Calculated properties

At the r2SCAN level, ZrCu2Ni2In in No. 115 (remark: doubtful: the average over energy may be far from the value at the Fermi level itself, and can even change the other way) shows a density of states within about 0.4 eV of the Fermi level of 0.611 states/eV per atom. According to rev-vdW-DF2, Al6Te2Se3S in P3m1 has a lowest optical phonon at the zone centre (negative if imaginary) of 17.83 cm⁻¹. According to r2SCAN, Co2PtNi in No. 47 has a formation energy of -0.08 eV/atom. According to PBEsol+DMFT, Co2WSi3 in P-4m2 (-0.8% biaxial strain in the (001) plane) has a largest lasting moment of a d shell in the paramagnet of 0.000 μB and a largest instantaneous moment of a d shell of 1.344 μB. At the EAM (force field) level, FePt3Co12 in P4/mmm shows a bulk modulus of 184 GPa. At the PBEsol level, LiYTi2O6 in No. 146 (remark: doubtful) shows a mean electron effective mass of 2.55 m_e. According to MACE-MPA-0 (machine-learned potential), Fe2AsBr in No. 160 (remark: not the ground state; doubtful: it relaxed to a cell whose proportions differ from the given one's by over 8%) has an elastic constant C44 of 17.95 GPa, a Poisson's ratio (Hill average) of 0.310, a longitudinal speed of sound in a polycrystal of 3.537 km/s, a transverse speed of sound in a polycrystal of 1.856 km/s and an elastic Debye temperature of 232.1 K. According to PBEsol, Au4Pb in No. 87 has a lowest optical phonon at the zone centre (negative if imaginary) of 24.53 cm⁻¹. According to HSE06, ScNi2Cd in No. 225 has a density of states within about 0.2 eV of the Fermi level of 0.493 states/eV per atom and a mean Fermi velocity of 6.842 10⁵ m/s. At the MVS level, Pb2Hg4SSe5 in No. 156 shows a calculated smallest direct gap of 1.008 eV. At the PBEsol level, TiW2AlC2 in No. 194 (-1.5% biaxial strain in the (0001) plane) shows a density of states within about 0.4 eV of the Fermi level of 0.397 states/eV per atom, an energy relative to the unstrained cell of 8.799 meV/atom and a mean in-plane stress, positive in tension of -8.128 GPa. According to PBEsol, SrLiAs in No. 194 has a hole mass (harmonic mean over directions) of 0.200 m_e. According to PET-OMat-S (machine-learned potential), La4BiAs2Te in P-1 has a transverse speed of sound in a polycrystal of 2.147 km/s and an elastic Debye temperature of 222.9 K. According to PBEsol, Ag2Cr3NbS8 in No. 166 (spins up-up-down) has a calculated band gap of 0.00 eV. According to r2SCAN, Cr2Fe in No. 63 has a volume of 11.3 Å³/atom. According to LDA, C4H6N2S2Ge in Pmmn has a calculated smallest direct gap of 3.371 eV. At the LDA level, Sr2LiAuO4 in No. 123 shows a mean electron effective mass of 1.13 m_e. At the DD-r2SCANH level, C7H5ClO2 in P21 shows a calculated smallest direct gap of 4.527 eV. At the PBEsol level, Ag2SnSe3 in No. 36 (-4.5% biaxial strain in the (001) plane, other dimensions held) shows an energy relative to the unstrained cell of 39.69 meV/atom and a mean in-plane stress, positive in tension of -5.215 GPa. According to PBEsol, CaCd in Fd-3m has a volume of 24.5 Å³/atom. According to LDA, Sn2Ge in No. 225 has a volume of 26.2 Å³/atom. According to LDA, CAtN in No. 160 has an elastic constant C33 of 266.3 GPa, an elastic constant C44 of 3.24 GPa and a Poisson's ratio (Hill average) of 0.254. At the PBEsol level, BaSrScBiO6 in No. 146 shows a formation energy of -2.54 eV/atom. At the r2SCAN level, Y5CoAu4 in No. 123 shows a density of states within about 0.2 eV of the Fermi level of 0.621 states/eV per atom, a spin polarisation near the Fermi level of 0.40 % and a largest spin moment on one atom of 1.577 μB. At the MACE-MPA-0+D3(BJ) (machine-learned potential) level, H4Hg2As2BrCl in Pmm2 shows a formation energy of -0.17 eV/atom. According to r2SCAN, RuCo3Ni4Ge4 in No. 156 has a net magnetic moment of 0.30 μB/atom. According to r2SCAN, AgSnBi2Te4 in No. 10 (at 2 GPa) has a lattice constant a of 7.587 Å, a lattice constant b of 4.405 Å, a lattice constant c of 7.623 Å, a density of 7.973 g/cm³, a mean distance to the nearest neighbour of 3.063 Å and a shortest distance from Bi to its first shell of neighbours of 3.126 Å. At the r2SCAN+rVV10 level, Ni5GaSe2 in No. 139 (-2% biaxial strain in the (001) plane) shows a calculated band gap of 0.00 eV. According to HISS, Fe3Sn in No. 194 (+1% uniaxial strain along [1-100]) (remark: doubtful: the cells may be in different spin or electronic states, so their differences needn't come from the stated change) has a largest spin moment on one atom of 3.014 μB. In the lab, unstrained Fe3Sn (P63/mmc) shows an ordered moment of 2.27 μB (single crystal, for Fe, 2 K, SQUID saturation magnetisation per Fe). At the PBEsol level, Sr2Ir in No. 12 shows a density of states within about 0.2 eV of the Fermi level of 0.561 states/eV per atom, an energy relative to the Fm-3m structure of -73.49 meV/atom, a shear modulus (Hill average) of 14.99 GPa, a Young's modulus (Hill average) of 38.86 GPa, a Poisson's ratio (Hill average) of 0.296 and a longitudinal speed of sound in a polycrystal of 2.780 km/s. At the revTPSS level, TaCr5 in No. 65 (remark: doubtful: it includes the strain energy of another functional's geometry) shows a formation energy of 0.09 eV/atom. According to r2SCAN, Ru6PtPd in No. 225 (on the lattice of Fe6PtPd) has a density of states within about 0.2 eV of the Fermi level of 0.977 states/eV per atom.